{"formula": "Mg(OH)2", "sg": "Fdd2", "xc": "hybrid DFT (HSE06)", "calculated band gap Eg [eV]": 6.93}
{"formula": "tricopper silicide", "sg": "I4/mmm, No. 139", "xc": "DFT (r2SCAN)", "calculated band gap Eg [eV]": 0.00}
{"formula": "LiMg2AlF8", "sg": "Cmm2", "xc": "DFT (r2SCAN)", "calculated band gap Eg [eV]": 7.60}
{"formula": "SrMnTc2O6", "sg": "P4_2/nmc, No. 137", "xc": "r2SCAN+U", "calculated band gap Eg [eV]": 1.00}
{"formula": "LiVBr3", "sg": "R32, No. 155", "xc": "r2SCAN+rVV10", "calculated band gap Eg [eV]": 2.27}
{"formula": "LuGaTeO6", "sg": "P312, No. 149", "xc": "hybrid DFT (HSE06)", "calculated band gap Eg [eV]": 5.17}
{"formula": "KPrS2", "sg": "R-3m, No. 166", "xc": "DFT (r2SCAN)", "remark": "4f levels left out", "calculated band gap Eg [eV]": 2.63}
{"formula": "KP2O5F", "sg": "P1", "xc": "hybrid DFT (HSE06)", "calculated band gap Eg [eV]": 6.99}
{"formula": "Y3Sn", "sg": "Pm-3m, No. 221", "xc": "DFT (PBE)", "calculated band gap Eg [eV]": 0.00}
{"formula": "α-osmium tetraphosphide", "sg": "P2_1/c, No. 14", "xc": "DFT (r2SCAN)", "calculated band gap Eg [eV]": 0.83, "expt.": "band gap = 0.4 eV (r, CdP4 type, powder, 300 to 500 K, thermal gap, twice the resistivity activation energy, resistivity vs temperature)"}
{"formula": "K2Sc2GeTe5", "sg": "R3m, No. 160", "xc": "hybrid DFT (HSE06)", "calculated band gap Eg [eV]": 1.40}
{"formula": "CsSb(PO4)2", "sg": "P-3, No. 147", "xc": "hybrid DFT (HSE06)", "calculated band gap Eg [eV]": 5.35}
{"formula": "elpasolite Cs2NaYBr6", "sg": "Fm-3m, No. 225", "xc": "DFT (r2SCAN)", "calculated band gap Eg [eV]": 4.73}
{"formula": "PbCuO2Br", "sg": "P2_1/m, No. 11", "xc": "r2SCANh", "calculated band gap Eg [eV]": 0.00}
{"formula": "Ba2Mg14Pd3", "sg": "R-3m, No. 166", "xc": "DFT (r2SCAN)", "calculated band gap Eg [eV]": 0.00}
{"formula": "Rb2CuCoF6", "sg": "Cmmm, No. 65", "xc": "r2SCAN+U", "calculated band gap Eg [eV]": 1.05}
{"formula": "Ca2Hf3Ta2O13", "sg": "P1", "xc": "DFT (r2SCAN)", "calculated band gap Eg [eV]": 4.31}
{"formula": "Ba2WMoO6", "sg": "Fm-3m", "case": "no spin", "xc": "DFT (r2SCAN)", "calculated band gap Eg [eV]": 0.00}
{"formula": "uranyl dihydroxide", "sg": "Aea2, No. 41", "xc": "hybrid DFT (HSE06)", "calculated band gap Eg [eV]": 4.57}
{"formula": "cubic zinc telluride", "xc": "hybrid DFT (HSE06)", "calculated band gap Eg [eV]": 2.24, "expt.": "band gap = 2.25 eV (sphalerite, at Γ)"}
{"formula": "Y2Rh3Ge", "sg": "R-3m, No. 166", "xc": "DFT (r2SCAN)", "calculated band gap Eg [eV]": 0.00}
{"formula": "AgMg2InTe4", "sg": "I-4, No. 82", "xc": "HSEsol", "calculated band gap Eg [eV]": 1.87}
{"formula": "barium platinate", "sg": "P6_3/mmc, No. 194", "xc": "vdW-DF3-opt2", "calculated band gap Eg [eV]": 1.69}
{"formula": "Sb3AsO6", "sg": "R-3m, No. 166", "xc": "DFT (PBE)", "calculated band gap Eg [eV]": 3.38}
{"formula": "AgSbI6", "sg": "P-31c, No. 163", "xc": "hybrid DFT (HSE06)", "calculated band gap Eg [eV]": 0.00}
{"formula": "cesium hexaiodoplatinate(IV)", "sg": "Fm-3m, No. 225", "xc": "hybrid DFT (HSE06)", "calculated band gap Eg [eV]": 1.09, "expt.": "optical gap = 1.3 eV (powder, UV-vis-NIR with integrating sphere)"}
{"formula": "CsKHg2F6", "sg": "P4/mmm, No. 123", "xc": "DFT (r2SCAN)", "calculated band gap Eg [eV]": 1.16}
{"formula": "copper antimony disulphide", "sg": "Pnma, No. 62", "xc": "HSE06+D3", "calculated band gap Eg [eV]": 1.70, "expt.": "optical gap = 1.4 eV (taken as an indirect edge, at an unstated temperature, by diffuse reflectance, on a powder)"}
{"formula": "K2LiAlP2", "sg": "Ibam, No. 72", "xc": "r2SCAN+rVV10", "calculated band gap Eg [eV]": 2.27}
{"formula": "rhombohedral barium metatitanate", "xc": "DD-r2SCANH with spin-orbit coupling", "calculated band gap Eg [eV]": 4.52, "expt.": "BaTiO3 (P4mm): band gap = 3.55 eV (polycrystal, optical band gap)"}
{"formula": "CsKP3", "sg": "Fmmm, No. 69", "xc": "HSEsol", "calculated band gap Eg [eV]": 1.43}
{"formula": "Li3Mn2Nb3O12", "sg": "R3, No. 146", "xc": "DFT (r2SCAN)", "calculated band gap Eg [eV]": 0.78}